With EV93, we obtain for the (10-10) surface of Hf3Zr3AuSb2 [P-62m] (6.7 Å film) a DOS near E$_{F}$ (about ±0.2 eV) of 1.397 states/eV per atom.
Calculations on a sheet of As2SSe2 [R-3m] (3 layers) with HSE06+D3 yield a computed electronic band gap of 1.1 eV. In the lab, bulk As2SSe2 (amorphous) shows an optical gap of 1.94 eV.
With DFT (r2SCAN), we obtain for rhombohedral As1 Cd1 I1 Sr1 [R$\bar{3}$m, #166] a directional harmonic mean hole mass ⟨1/m$_{h}$*⟩⁻¹ of 0.336 m_e.
With DFT (r2SCAN), we obtain for hexagonal Br1 H1 S1 Sr1(11$\bar{2}$0) [P6$_{3}$mc, #186] (7.0 Å slab) a VBM depth below vacuum of 5.6 eV.
Calculations on monoclinic Cd4 S1 Se2 Te1 [Cm, #8] with DFT (r2SCAN) yield a V/N of 30 A^3/atom.
Calculations on rhombohedral Nb1 S6 Sn2 [R$\bar{3}$, #148] with rVV10 yield a formation energy of -0.7 eV/atom.
Calculations on rhombohedral F6 Fe1 Tl1 [R$\bar{3}$, #148] with DFT (r2SCAN) yield a maximum local spin moment of 4.266 μB.
Calculations on the (11-20) surface of Zr2CS MAX phase [P63/mmc] (8.5 Å film) with DFT (r2SCAN) yield a computed electronic band gap of 0.0 eV. As measured, bulk Zr2CS (211 MAX phase, hexagonal, P63/mmc) has a band gap of 0 eV (metallic, no gap).
Calculations on trigonal Au1 In2 Pd1 [P$\bar{3}$m1, #164] with DFT (r2SCAN) yield a computed electronic band gap of 0.0 eV.
Calculations on Ga substituting for Co in NaH3Co2Mo2O10 [C2/m] (1 in 4) with optPBE-vdW (remark: doubtful: it includes the strain energy of another functional's geometry) yield a ΔE$_{sub}$ of -1.8 eV.
Calculations on orthorhombic KCO$_{2}$H(100) [Cmcm, #63] (8.8 Å slab) with HLE17 yield a conduction band minimum below the vacuum level of 3.5 eV.
Calculations on a neutral lithium-site vacancy in tetragonal F6 Li2 V1 [P4$_{2}$/mnm, #136] (supercell size: 36 atoms) with r2SCAN+rVV10 yield a net spin magnetic moment per cell of 3 μB and a maximum local spin moment of 0.833 μB.
With r2SCAN+rVV10, we obtain for substitutional vanadium on the chromium site in tetragonal Cr2 In1 S4 [I4$_{1}$/amd, #141] (1 of 8 replaced) a DOS near E$_{F}$ (about ±0.4 eV) of 0.322 states/eV per atom, an electron spin polarization in an energy window around E$_{F}$ of 72.91 %, a net spin magnetic moment per cell of 26.11 μB and a maximum local spin moment of 3.217 μB.
With r2SCAN+SOC, we obtain for substitutional silver on the gold site (12-fold site) in tetragonal Al1 Au5 Mg1 [P4/mmm, #123] (1 of 20 replaced) a ΔE$_{sub}$ of 0.2 eV.
With hybrid DFT (HSE06), we obtain for substitutional cobalt on the bismuth site in tetragonal scheelite bismuth orthovanadate (1 of 4 replaced) a computed maximum gap around the Fermi energy of 1.859 eV, a computed E$_{LUMO}$ − E$_{HOMO}$ of 1.859 eV, a net spin magnetic moment per cell of 4 μB and a maximum local spin moment of 3.078 μB.
Calculations on hexagonal Ge2 Mn6 P1(10$\bar{1}$0) [P$\bar{6}$2m, #189] (10.9 Å slab) with MACE-MPA-0 (machine-learned potential) yield a specific surface energy of 1.6 J m⁻².
Calculations on neutral antisite selenium on the sulfur sublattice (site 2 of 3) in triclinic Ge7 S3 Se1 Te3 [P1, #1] (pure-element reservoirs, 70-atom supercell) with DFT (PBEsol) yield an energy of formation of 0.0 eV.
Calculations on the (110) surface of Sr4CaTe5 [I4/mmm] (9.8 Å film) with N12 yield a conduction band minimum below the vacuum level of 2.3 eV.
Calculations on hexagonal Cu1 In1 Lu1 [P$\bar{6}$2m, #189] with r2SCAN+D3(BJ)-ATM (remark: doubtful) yield a DOS near E$_{F}$ (about ±0.2 eV) of 0.362 states/eV per atom.
With hybrid DFT (HSE06), we obtain for substitutional germanium on the gallium site in tetragonal Ga1 Ir6 Ru1 [P4/mmm, #123] (1 of 4 replaced) a DOS near E$_{F}$ (about ±0.4 eV) of 0.432 states/eV per atom.
With DFT (r2SCAN), we obtain for substitutional tungsten on the chromium site in hexagonal As1 Cr1 Fe1 [P$\bar{6}$2m, #189] (1 of 9 replaced) (remark: not the ground state) a DOS near E$_{F}$ (about ±0.4 eV) of 0.901 states/eV per atom, an electron spin polarization in an energy window around E$_{F}$ of 2.92 %, a net spin magnetic moment per cell of 33.65 μB and a maximum local spin moment of 2.881 μB.
Calculations on neutral antisite sulfur on the arsenic sublattice (site 1 of 2) in rhombohedral As4 S3 Si1 Y8 [R$\bar{3}$m, #166] (pure-element reservoirs, 32-atom supercell) with DFT (r2SCAN) yield an energy of formation of -0.9 eV.
Calculations on substitutional chlorine on the sulfur site in a sheet of Ga2 Mg2 S2 Se3 (x_Cl = 12.5%) with DFT (r2SCAN) (remark: doubtful: the k-mesh, or the interpolation on it, may be too coarse) yield an electron work function of 3.7 eV.
Calculations on a neutral Se-on-W antisite in WSSe [Pnnm] (24-atom cell) with r2SCAN+D3(BJ) yield a mean outward relaxation of the nearest neighbours around the defect of 0.081 Å and a largest displacement of a host atom of 0.165 Å.